Simulation summary

According to r2SCAN+D3(BJ), Mo₃S₄Te₂ in P3m1 ((0001)-plane biaxial strain: -3%) has a volume of 19.7 Å³/atom.
At the PBEsol level, InGaAs₂ in R-3m shows a volume of 20.6 Å³/atom.
At the HSE06 level, Ca2ZnO3 in P-3m1 shows a calculated band gap of 4.69 eV.
According to PBEsol, Y3BiO6 in R-3 has an energy of formation of -3.03 eV/atom.
According to r2SCAN, SnSi₅N₈ in F-43m has an elastic constant C44 of 275.9 GPa, a Poisson's ratio (Hill average) of 0.222, a Vickers hardness (empirical estimate) of 29.52 GPa, a longitudinal speed of sound in a polycrystal of 10.61 km/s, a transverse speed of sound in a polycrystal of 6.338 km/s and an elastic Debye temperature of 1002 K.
Measurements on MgGa2Se4 (defect chalcopyrite-like, tetragonal, I-4) find a band gap of 2.96 eV (powder, 300 K, UV-Vis-NIR diffuse reflectance). At the r2SCAN level, magnesium gallium selenide (MgGa₂Se₄) in P-42m shows a calculated band gap of 1.72 eV.
According to r2SCAN, La₃Cu in Pnma ((001)-plane biaxial strain: +1.5%) has a longest distance from Cu to its first shell of neighbours of 3.092 Å and a strain normal to the (001) plane of -1.422 %.
At the PBEsol level, Cs₃SbBr₆ in Fm-3m shows a volume of 45.1 Å³/atom.
According to GAM, In₄NSb₃ in R3m (at a pressure of 1.5 GPa) has a density of states within about 0.2 eV of the Fermi level of 0.181 states/eV per atom.
At the optB86b-vdW level, carbon diselenide (CSe₂) in P4₂/mnm (at a pressure of 4 GPa) (remark: doubtful) shows a hole mass (harmonic mean over directions) of 0.513 m_e.
At the PBEsol level, trichromium dicarbide (Cr₃C₂) in P4/mbm (using the Cr₃B₂ cell parameters) shows a mean distance to the nearest neighbour of 2.091 Å and a mean distance from the C site to its first shell of neighbours of 2.088 Å.
At the PBEsol0 level, caesium calcium iodide (CsCaI₃) in Cmcm (using the CsPbI₃ cell parameters) shows a calculated smallest direct gap of 5.170 eV.
According to rev-vdW-DF2, Bi₂S₂Te in Immm (remark: without LO-TO splitting) has a top optical phonon of 202 cm-1.
According to r2SCAN, Pb7Se3Te4 in R-3m (+1.6% uniaxial strain along [0001], other dimensions held) has a mean electron mass of 0.15 m_e.
According to HSEsol, zirconium orthogermanate (ZrGeO₄) in I4₁/a ((001)-plane biaxial strain: -1.5%) has a calculated band gap of 5.83 eV.
At the PET-OMat-S (machine-learned potential) level, delta-Pd₂Al₃ shows an elastic constant C44 of 60.89 GPa, a Poisson's ratio (Hill average) of 0.289, a longitudinal speed of sound in a polycrystal of 5.886 km/s, a transverse speed of sound in a polycrystal of 3.208 km/s and an elastic Debye temperature of 420.5 K.
According to MACE-MPA-0 (machine-learned potential), In₂AlP₂As in Cm has a lowest optical phonon at the zone centre (negative if imaginary) of 69.44 cm⁻¹.
According to r2SCAN, Mg₃Zn₅S₆Se₂ in P3m1 has a hole mass (harmonic mean over directions) of 0.497 m_e.
At the r2SCAN level, CrPt2 in Immm (remark: not the ground state; doubtful) shows a density of 17.55 g/cm³, a mean distance to the nearest neighbour of 2.644 Å, a lattice constant a of 2.693 Å, a lattice constant b of 3.788 Å, a lattice constant c of 8.200 Å and a mean distance from the Cr site to its 12 nearest neighbours of 2.693 Å.
At the r2SCAN level, HfZr4N5 in I4/mmm (+1.5% biaxial strain in the (110) plane) shows a strain normal to the (110) plane of -0.612 %.
According to vdW-DF-cx, KLaSn₂O₆ in P4/mmm has an elastic constant C33 of 290.1 GPa, an elastic constant C44 of 69.08 GPa, a Poisson's ratio (Hill average) of 0.261, a longitudinal speed of sound in a polycrystal of 6.519 km/s, a transverse speed of sound in a polycrystal of 3.710 km/s and an elastic Debye temperature of 511.2 K.
Measurements on N2 (Pa-3) find an optical gap of 8.5 eV (film, 6 K, VUV absorption). According to GW (G0W0@HSE06), elemental nitrogen (N) in P4₂/mnm has a calculated smallest direct gap of 13.96 eV.
At the MGGAC level, Cu₅Co₇ in P3m1 (using the Ru₅Co₇ cell parameters) shows a calculated band gap of 0.00 eV.
In the lab, unstrained VSi2 (P6222) shows a shear modulus of 147.9 GPa (single crystal, Hill average of measured single-crystal elastic constants) and a Young's modulus of 342.6 GPa (single crystal, Hill average of measured single-crystal elastic constants). According to HSE06, vanadium disilicide (VSi₂) in I4/mmm (using the VGe₂ cell parameters) has a density of states within about 0.2 eV of the Fermi level of 0.345 states/eV per atom, a mean Fermi velocity of 6.255 10⁵ m/s, a shear modulus (Hill average) of 99.81 GPa, a Young's modulus (Hill average) of 224.3 GPa, an elastic constant C11 of 172.3 GPa and an elastic constant C12 of 94.99 GPa.